Simulation summary

crystal & space group & system & expt. & theory & remark & result \\
\hline
Y2FeRu3As2P2 & C2 & - & - & DFT (LDA) & doubtful: it includes the strain energy of another functional's geometry & E_form -0.89 eV per atom \\
Ba2Pt6SiAs (11-20) & R-3m & slab thickness = 6.7 Å & - & DFT (r2SCAN) & - & density of states within about 0.2 eV of the Fermi energy 0.519 states/eV per atom \\
Ti5Ga2Sn & Fmmm & neutral point defect V_Sn, periodic cell with 32 atoms & - & DFT (r2SCAN) & - & density of states within about 0.4 eV of the Fermi energy 1.006 states/eV per atom \\
FeC6N6H8O2 & C2/m & point defect Si_N (next to 2 C), site fraction 1/12 & - & vdW-DF2 & - & net spin magnetic moment per cell 9 μB; largest local spin magnetic moment μ_spin 3.687 μB \\
Pb4SnSe4Te & R-3m & (11-20) surface, 8.7 Å film & bulk Pb4SnSe4Te (alloy, Fm-3m): band gap = 0.14 eV (300 K, handbook value) & hybrid DFT (HSE06) & - & calculated VBM–CBM gap 1.42 eV \\
Y4Se3O2 & C2/m & point defect S_Se (6-fold site), site fraction 1/9 & - & DFT (LDA) & doubtful: it includes the strain energy of another functional's geometry & ΔE_sub -1.02 eV \\
Zn2SiO4-V & - & point defect S_O (site 1 of 4), site fraction 1/16 & - & r²SCAN+rVV10 & doubtful: it includes the strain energy of another functional's geometry & ΔE_sub 4.51 eV \\
Y2IrNiAl & Imm2 & - & - & SevenNet-0 (machine-learned potential) & - & volume per atom 19.7 Å^3/atom \\
Ga3AlSeTe5 & Cm & Sb substituting for Se, 1 in 5 & - & DFT (r2SCAN) & - & lattice constant a 13.90 Å; cell parameter along the b axis 4.159 Å; cell length c 12.15 Å; ⟨d⟩ from the doped site to its 2 NNs 2.606 Å; relative variation of the volume per atom 0.578 % \\
VNbCSn (11-20) & P-6m2 & slab thickness = 6.3 Å & - & hybrid DFT (HSE06) & - & work function 3.93 eV \\
YbPd2Si (010) & Pnma & slab thickness = 3.4 Å & - & hybrid DFT (HSE06) & - & calculated VBM–CBM gap 0.00 eV \\
Zr4InGe & P4/mcc & neutral In-on-Zr antisite, 24-atom cell & - & DFT (r2SCAN) & - & mean outward relaxation of the nearest neighbours around the defect 0.088 Å; maximum host-atom displacement 0.115 Å \\
ZnIn2S4 & P63mc & neutral point defect V_S (next to 3 In and 1 Zn), periodic cell with 42 atoms & - & rev-vdW-DF2 & - & mean outward relaxation of the nearest neighbours around the defect -0.046 Å; maximum host-atom displacement 1.401 Å \\
Hf2Pt9Ga & P4/mmm & neutral Pt vacancy (site 3 of 4), 24-atom cell, from the pure elements & - & MACE-MPA-0 (machine-learned potential) & - & energy of formation 2.24 eV \\
CsPo (11-20) & P63/mmc & slab thickness = 12.4 Å & - & DFT-PBEsol & - & calculated VBM–CBM gap 0.00 eV \\
anticotunnite Li2O (001) & - & slab thickness = 8.7 Å & - & DFT (r2SCAN) & - & E_surf 0.70 J/m^2 \\
Ti2Ir3Rh3 & P-6m2 & neutral point defect V_Rh, 24-atom supercell, referenced to the pure elements & - & hybrid DFT (HSE06) & doubtful: it includes the strain energy of another functional's geometry & energy of formation 2.82 eV \\
Hf2CoRh & P4/mmm & - & - & DFT (r2SCAN) & - & lattice constant a 3.186 Å; cell length c 6.373 Å; density 13.32 g/cm^3; mean nearest-neighbor separation 2.741 Å; average distance from Rh to its 14 nearest neighbors 2.964 Å \\
ZrTiTe3 (010) & P21/m & slab thickness = 7.6 Å & - & r²SCAN+SOC & doubtful: it includes the strain energy of another functional's geometry & E_surf 0.64 J/m^2 \\
In8Te3Se4S & P3m1 & neutral point defect V_In (site 4 of 8), 48-atom supercell, referenced to the pure elements & - & DFT (LDA) & doubtful: it includes the strain energy of another functional's geometry & energy of formation 2.88 eV \\
YSc6InN8 & R3m & neutral N vacancy (site 6 of 8), 48-atom cell, from the pure elements & - & hybrid DFT (HSE06) & doubtful: it includes the strain energy of another functional's geometry & energy of formation 2.24 eV \\
Li2BaAs2 & I4/mmm & - & - & PBEsol+D3 & - & calculated VBM–CBM gap 0.00 eV \\
BaMgS2 & Pnma & - & - & r²SCAN+rVV10 & - & E_form -2.11 eV per atom \\
MgHf3N (110) & Cmcm & slab thickness = 9.4 Å & - & DFT (r2SCAN) & - & density of states within about 0.2 eV of the Fermi energy 0.812 states/eV per atom \\